Li₅Te₂Br (No. 44); HSEsol; formation energy from the elements -1.22 eV/atom
Rb₂NaCuCl₆ (No. 225); HSE06; calculated band-gap energy 1.47 eV
Be₂(BO₃)F (No. 167); PBE; density ρ 2.18 g cm⁻³; E_coh 6.27 eV/atom
HgAuTeI (Pbcm); r²SCAN+rVV10; mean atomic volume 33.3 Å³ per atom
TlAl3TeO8 (R-3m); r²SCAN+rVV10; density ρ 4.65 g cm⁻³; E_coh 5.25 eV/atom
CoBrCl (No. 33); r²SCAN+U+rVV10; largest altermagnetic splitting between spin-up and spin-down bands 0.17 eV; average altermagnetic spin splitting 0.026 eV; E(lowest non-altermagnetic order) − E(lowest altermagnetic order) 4.9 meV per magnetic atom
Mn₄Ni₇Cu₂Ge₃ (No. 160); r²SCAN; formation energy from the elements -0.21 eV/atom
Zr₂NbN₂ (No. 129); r²SCAN; net magnetization 0.00 μ_B/atom
PaNi₂BC₂ (No. 107); r²SCAN; formation energy from the elements -0.31 eV/atom
Ba₂Ca₂Mn₃O₉ (No. 44); r²SCAN; formation energy from the elements -2.63 eV/atom
TiCl₂F (No. 71); r²SCAN+U; calculated band-gap energy 1.73 eV
Li₂MgSnSe₄ (No. 7), gap: HSE06, wavelength: 589, thickness: 500; an independent-particle absorption spectrum (r²SCAN+rVV10, shifted to HSE06's gap); calculated absorption onset offset E_onset − E_g 0.02 eV; refractive index at 589 nm 2.39; Δn at 589 nm 0.020
Y2CrRu3 (P63/mmc); r²SCAN; calculated band-gap energy 0.00 eV
FeAl₃ (No. 136); PBE; density ρ 3.63 g cm⁻³; E_coh 4.13 eV/atom; vs measured: FeAl3 (C2/m): density 3.896 g/cm³
CaBeF₄ (No. 63); DD-r²SCANH; calculated band-gap energy 14.06 eV
SrBi₃O₄Cl₃ (No. 107); HSE06+D3; formation energy from the elements -1.70 eV/atom
Ce₂GdTh₆ (No. 107); r²SCAN; net magnetization 0.94 μ_B/atom
RbSbSe₂ (No. 15); PBE; calculated E_g (direct) 1.61 eV
K₂AgSb (No. 63); r²SCAN; mean atomic volume 34.2 Å³ per atom; vs measured: K2AgSb (C2221): volume 33.97 Å³/atom (diffraction)
Bi₂B₂O₃Te₃ (No. 2); r²SCAN+rVV10; calculated band-gap energy 0.90 eV
HfTi₃Al₂ (No. 187); PBEsol with the coupling to phonons; Sommerfeld coefficient 20.32 mJ/(mol K²)
K₂Nb₂WO₉ (No. 8); r²SCAN; density ρ 5.23 g cm⁻³; E_hull (compound itself excluded from the hull) 31 meV/atom; E_coh 6.07 eV/atom
Tl₂UO₄ (No. 55); r²SCAN; formation energy from the elements -2.25 eV/atom
HgSe (Pnma); r²SCAN+D4; net magnetization 0.00 μ_B/atom
CmF₃ (No. 194); r²SCAN (remark: the magnetic order is undecided); maximum local moment m_max 6.47 μB; magnetic polarization J 1.58 T; FM stabilisation energy against the most favourable competing order 0.0 meV per magnetic atom
VS (Cmcm); r²SCAN+D4; formation energy from the elements -1.34 eV/atom; vs measured: VS (phase not stated): formation enthalpy -188 kJ/mol, or -0.974 eV/atom (298 K)
Pb₁₀Si₆O₂₁Cl₂ (No. 176); r²SCAN+rVV10; mean atomic volume 15.7 Å³ per atom
Sr₂PdN₂ (No. 36); HSEsol; calculated E_g (direct) 1.77 eV; density ρ 6.60 g cm⁻³; E_hull (compound itself excluded from the hull) 210 meV/atom
CrPt₆Ga (No. 225); PBE; mean atomic volume 15.2 Å³ per atom
PrNiTeO₆ (No. 33); r²SCAN; formation energy from the elements -1.81 eV/atom
LiNiMn₂F₇ (No. 2), transition: Curie; r²SCAN+U fit to orders; mean-field T_C from exchange constants fitted to the energies of magnetic configurations 68 K; θ_CW (fit to energies of magnetic configurations) -37 K; magnon bandwidth from energy mapping 25 meV; magnon stiffness by total-energy mapping analysis 12 meV Å²
WC-type CrC; PBE; bulk modulus 344 GPa